compound, symmetry, case, measured, method, volume per atom [Å^3/atom]
orthorhombic Cd3Pb2Se5, Imm2, -, -, r2SCAN meta-GGA, 32.4
In3BN2P2, P3m1, at 3 GPa, -, PET-OMAD-S (machine-learned potential), 16.3
pyrochlore Bi2Sn2O7, Fd-3m, -1% biaxial strain in the (110) plane, -, PET-OMAD-S (machine-learned potential), 13.5
orthorhombic In3Ga2As3Sb2, Imm2, uniaxial strain ∥ [010]: -1.5%, -, DFT (PBEsol), 28.2
Na2LiWO3F3, R3, -, -, PET-OMAD-S (machine-learned potential), 12.6
Cd2Zn2SSe3, R3m, -, -, DFT (PBEsol), 24.4
cubic Zr3TiO8, P-43m, "biaxial ε∥ = +2.4%, (001) plane", -, HSE06 hybrid DFT, 11.2
orthorhombic MgHg2Zn3Se6, Pmm2, at 2 GPa, -, PET-MAD-S 1.6 (machine-learned potential), 24.6
tetragonal HfPdCu, I4mm, -, -, HISS, 16.0
hexagonal In2S (indium(I) sulfide), P63/mmc, -, -, DFT (PBEsol), 24.6
2H-cuprous chromite, -, parallel magnetic moments, CuCrO2 (P63/mmc): volume 10.92 Å³/atom (diffraction), r2SCAN meta-GGA, 11.0
rhombohedral SnSb6Te10, R-3m, -, -, rVV10, 34.1